At the r2SCAN meta-GGA level, the Tb₂MgGe₂ (201) surface [P4/mbm] shows a work function of 3.71 eV.

At the r2SCAN meta-GGA level, La₄Ni₃Au [Pmm2] shows a volume of 24.0 Å³/atom.

At the a fit to the RPA's screening (on r²SCAN's bands) level, Sr₃Ga₂O₆ [I4/mmm] shows an inverse range of the screening of 1.42 Å⁻¹.

According to r²SCAN+rVV10, Rb₃Au₃Bi₂ [R3̄m] has a density of 7.95 g/cm³, an energy above competing phases of -18 meV/atom and a cohesive energy of 2.79 eV/atom.

According to r2SCAN meta-GGA, KCuTe₂ [P4/nmm] has a density of 5.07 g/cm³, an energy above competing phases of 14 meV/atom, a cohesive energy of 2.90 eV/atom and a states at Fermi level of 0.38 per eV per atom.

According to RPBE, the (113) surface of Pd6Ag5Sn [Pmmm] has an adsorption energy of H by RPBE of -0.37 eV.

At the r2SCAN meta-GGA level, the (010) surface of In3AsS2 [Immm] shows a work function of 3.90 eV.

According to r²SCAN+D4, β-As2Te3 [R-3m] has a volume of 28.5 Å³/atom. When As2Te3 (C2/m) is measured, the volume is 28.47 Å³/atom (diffraction).

At the r²SCAN+rVV10 level, thiospinel CuIr₂S₄ shows a volume of 16.9 Å³/atom. In experiments on CuIr2S4 (Fd-3m), the volume is 17.05 Å³/atom (295 K, diffraction).

According to r2SCAN meta-GGA, Hf₅ZrN₆ [P6₃/mcm] has a formation energy of -1.92 eV/atom.

At the r2SCAN meta-GGA level, the ScPtCd (130) surface [Cmcm] shows a work function of 3.78 eV.

At the r2SCAN meta-GGA level, YPdGe [Imm2] shows a density of 7.63 g/cm³, an energy above competing phases of -51 meV/atom, a cohesive energy of 5.08 eV/atom and a states at Fermi level of 0.36 per eV per atom.

According to r2SCAN meta-GGA, Ca₂Pd₅P₂ [P4/mmm] has a theoretical band gap of 0.00 eV.

According to r2SCAN meta-GGA, Fe₂Co₂Ga [R3̄m] has a volume of 11.7 Å³/atom.

At the r2SCAN meta-GGA level, HfNb₂C₂ [R3̄m] shows a resistivity times mean free path of 20.8 10⁻¹⁶ Ω m², a resistivity times mean free path, along the best axis of 19.6 10⁻¹⁶ Ω m², a resistivity times mean free path, along the worst axis of 23.7 10⁻¹⁶ Ω m² and a spin polarisation of the current, negative for the minority spin of 0.00 %.

According to r²SCANh, MgGa2SnN4 [I-42m] has a theoretical band gap of 2.36 eV.

According to HSE06 with spin-orbit coupling where it matters, at 300 K, LN-type ZnSnO₃ has a density-of-states mass of the electrons in HSE06 of 0.24 mₑ.

According to vdW-DF3-opt2, Sc(SH)S [Cmc21] has a density of 2.37 g/cm³ and an energy above competing phases of 33 meV/atom.

At the r2SCAN meta-GGA level, C14 W₂Ni₃Si shows a bulk modulus of 288 GPa.

According to the study of adsorption in BEEF-vdW (on RPBE's structures), the (0001) surface of Zr5Pb3Te [P63/mcm] has a spread of the adsorption energy of H over BEEF-vdW's ensemble of 0.07 eV.

According to r2SCAN meta-GGA, CsCl-type VMn has a shear modulus of 81 GPa and a Young's modulus of 187 GPa.

At the DFT-LDA level, Ti₄AlC₃ [P6₃/mmc] shows a volume of 11.5 Å³/atom.

At the r²SCAN+U level, O'3-NaNiO₂ shows a largest atomic moment of 0.99 μB, a magnetisation of 0.00 T and a lead of parallel spins over the best other order of -4 meV per magnetic atom. Measurements on it find an ordered moment of 1 μB (monoclinic Jahn-Teller distorted layered structure, powder, for Ni, neutron diffraction).

At the r2SCAN meta-GGA level, the RbIrS₂ (101̄4) surface [R3̄m] shows a surface energy of 0.50 J/m2.

According to r²SCAN+rVV10, the (10-1) surface of Y6GaTe3S2 [C2/m] has a surface energy of 0.76 J/m2.

According to r2SCAN meta-GGA, the Nd₂Co₃Al₉ (310) surface [Cmcm] (spin polarization neglected) has a work function of 3.33 eV.

At the r²SCAN+rVV10 level, Ni₂V₄O₉ [P3̄c1] shows a largest atomic moment of 1.51 μB, a magnetisation of 0.16 T and a lead of parallel spins over the best other order of -84 meV per magnetic atom.

At the RPBE level, the (111) surface of Pt [Fm-3m] shows an adsorption energy of O by RPBE of 1.497 eV, an adsorption energy of OOH by RPBE of 4.08 eV and an adsorption energy of O less that of OOH by RPBE of -2.58 eV.

According to r2SCAN meta-GGA, Ti₃N₂ [C2/m] has a bulk modulus of 215 GPa.

At the r2SCAN meta-GGA level, a neutral vacant N site in Zr₅C₃N₂ [R3̄m] shows a change of the net moment by a vacancy of 0.00 μB.

According to r2SCAN meta-GGA, the Zn₂AlO₂N (017) surface [Imm2] has a surface energy of 1.55 J/m2.

According to r2SCAN meta-GGA, Ti₃SiC [Pm3̄m] has a volume of 13.9 Å³/atom.